Computed values

A neutral Y vacancy (site 2 of 2) in Y3MoC3 (space group Cmcm) (28-atom cell) was studied in DFT-r2SCAN, where its average displacement of first-nearest-neighbor atoms away from the defect site equals 0.167 angstrom and its greatest distance moved by any host atom equals 0.275 angstrom.

Within rVV10, a sheet of In2SSe2 (space group C2/m, #12) (layer number N = 1) is found to have a cleavage energy of 0.3 J/m^2.

Within DFT-PBEsol, Sc5As4S (space group Immm, #71) is found to have a volume of 19 Å³/atom.

Within DFT-r2SCAN, the (100) face of NbTa2Si2 (space group P4/mbm, #127) (film thickness 10.0 Å) is found to have a WF of 4.5 eV.

Within r²SCAN+D3(BJ)-ATM, a neutral oxygen-site vacancy (2-fold site) in Ta2NaKO6 (space group Amm2, #38) (40-atom supercell, elemental reference states) is found to have a formation energy E_f of 6.3 eV.

Within OFR2, Fe substituting for V in A15 V3Pt (space group Pm-3n) (1 in 24) is found to have a D(E) averaged from about 0.4 eV below to about 0.4 eV above EF of 1.152 states/eV per atom, a spin polarization near EF of -0.08 %, a total magnetic moment per cell of 3.165 μB and a largest local spin magnetic moment μ_spin of 2.075 μB.

Within DFT-PBEsol, a (11-20) film of TbB2 (about 8 Å thick) is found to have a unit cell dimension a of 3.816 angstrom, a cell parameter along the b axis of 5.573 angstrom, a mean distance to the closest neighbouring atom of 2.021 angstrom and a thickness excluding van der Waals radii of 6.748 angstrom.

An aluminum-on-magnesium substitution (site 1 of 2) in ZnCd2MgO4 (space group Cm, #8) (site fraction 1/4) was studied in DFT-r2SCAN, where its unit cell dimension a equals 12.52 angstrom, its cell parameter along the b axis equals 3.369 angstrom, its unit-cell parameter c equals 11.83 angstrom, its mean distance between the dopant and its 4 nearest neighbours equals 1.799 angstrom and its volumetric strain based on volume per atom equals -0.749 %.

Within DFT-HSE06, a bismuth-on-tin substitution in SnAl5CaBa4 (space group P-6m2, #187) (site fraction 1/4) is found to have a D(E) averaged from about 0.4 eV below to about 0.4 eV above EF of 0.228 states/eV per atom.

The (101) face of FeCr4Nb5 (space group P4/mmm, #123) (film thickness 6.0 Å) was studied in optB88-vdW, where its magnetic moment per atom equals 0.8 Bohr magnetons per atom.

Within HSEsol, CuMgCa (space group Pbcm, #57) is found to have a computed VBM–CBM gap of 0.0 eV.

The (10-10) face of Au5Ta (space group P-62m, #189) (film thickness 4.3 Å) was studied in PET-OMAD-S (machine-learned potential), where its surface energy γ equals 1.5 J/m^2.

Within DFT-r2SCAN, the (100) surface of ZrCuSi2 (space group P4/nmm) (5.5 Å film) is found to have a D(E) averaged from about 0.2 eV below to about 0.2 eV above EF of 0.503 states/eV per atom.

Within DFT-r2SCAN, a beryllium-on-platinum substitution in CoPtO2 (space group R-3m, #166) (site fraction 1/7) is found to have a D(E) averaged from about 0.4 eV below to about 0.4 eV above EF of 0.105 states/eV per atom.

As measured, undoped La2ZnTiO6 (P21/c) has a band gap of 3.9 eV (powder, diffuse reflectance). Within DFT-HSE06, a selenium-on-oxygen substitution (site 3 of 3) in double perovskite lanthanum zinc titanate (site fraction 1/24) is found to have a computed largest energy gap near the Fermi level of 4.100 eV and a computed electronic gap between occupied and empty levels of 4.100 eV.

Measurements on CuSeO4 (Pnma) find an ordered moment of 0.9 μB (for Cu, give or take 0.1, at 7.2 K, by neutron diffraction, on a powder). Within N12, copper(II) selenate (space group C2/c, #15) is found to have a largest local spin magnetic moment μ_spin of 0.569 μB.

Within DFT-r2SCAN, the (100) face of Ta4CS5 (space group C2/m, #12) (film thickness 7.3 Å) is found to have a surface energy γ of 0.3 J/m^2.

A neutral potassium-site vacancy in FeK2GeTe4 (space group I-42m, #121) (32-atom supercell, elemental reference states) was studied in DFT-PBEsol, where its formation energy E_f equals 2.0 eV.

Within DFT-r2SCAN, the (11-20) surface of TaSn2 (space group P6222) (8.9 Å film) is found to have a mean distance to the closest neighbouring atom of 2.825 angstrom, a slab thickness d between the centres of the outermost atoms of 8.437 angstrom and a shortest interatomic contact of 2.743 angstrom.

Al10NiCuTi2 (space group Pm, #6) was studied in EAM (force field), where its vt (polycrystal) equals 2.839 km/s and its Debye temperature (elastic) equals 375.1 K.

BiInPd2Zr2 (space group I-42d, #122) was studied in DFT-HSE06, where its computed VBM–CBM gap equals 0.6 eV.

The (110) face of WYC2 (space group Pnma, #62) (film thickness 5.8 Å) was studied in DFT-PBEsol, where its D(E) averaged from about 0.2 eV below to about 0.2 eV above EF equals 0.382 states/eV per atom.

Within DFT-r2SCAN, A15 PtTi3 is found to have a heat of formation of -0.7 eV atom⁻¹.

Within r²SCAN+rVV10, a niobium-on-gallium substitution in Heusler GaCo2Fe (site fraction 1/8) is found to have a ΔE_sub of 0.6 eV.

A chromium-on-hafnium substitution in AlB2-type hafnium diboride (12.5% Cr substitution) was studied in PBEsol+DMFT, where its largest long-lived d-shell local moment in the paramagnetic state equals 0.845 μB and its largest equal-time local magnetic moment of any d shell equals 2.145 μB.

Li substituting for Mg in MgPt2Ga (space group I4/mmm) (1 in 8) was studied in mBEEF (remark: doubtful: it includes the strain energy of another functional's geometry), where its ΔE_sub equals -0.1 eV.

An arsenic-on-oxygen substitution in magnesium aluminum oxide (space group I41/amd, #141) (site fraction 1/16) was studied in DFT-PBEsol, where its ΔE_sub equals 9.5 eV.

A neutral interstitial nitrogen atom in La8SiSb5 (space group I-4, #82) (28-atom supercell, elemental reference states) was studied in DFT-r2SCAN, where its formation energy E_f equals -1.9 eV.

The (010) face of CuAu4Pd3 (space group C2/m, #12) (film thickness 8.0 Å) was studied in r²SCAN+SOC, where its WF equals 5.3 eV.

Cu2Pt9Ta (space group P4/mmm, #123) was studied in r²SCAN+D3(BJ)-ATM, where its D(E) averaged from about 0.4 eV below to about 0.4 eV above EF equals 0.816 states/eV per atom.

The (110) surface of Ta5Ru (space group P4/mmm) (4.5 Å film) was studied in HSEsol+SOC (remark: doubtful: it includes the strain energy of another functional's geometry), where its surface energy γ equals 3.0 J/m^2.

An iron-on-molybdenum substitution (site 2 of 2) in Ru5Mo3 (space group P-6m2, #187) (8.33% Fe substitution) was studied in HSEsol, where its D(E) averaged from about 0.4 eV below to about 0.4 eV above EF equals 0.688 states/eV per atom.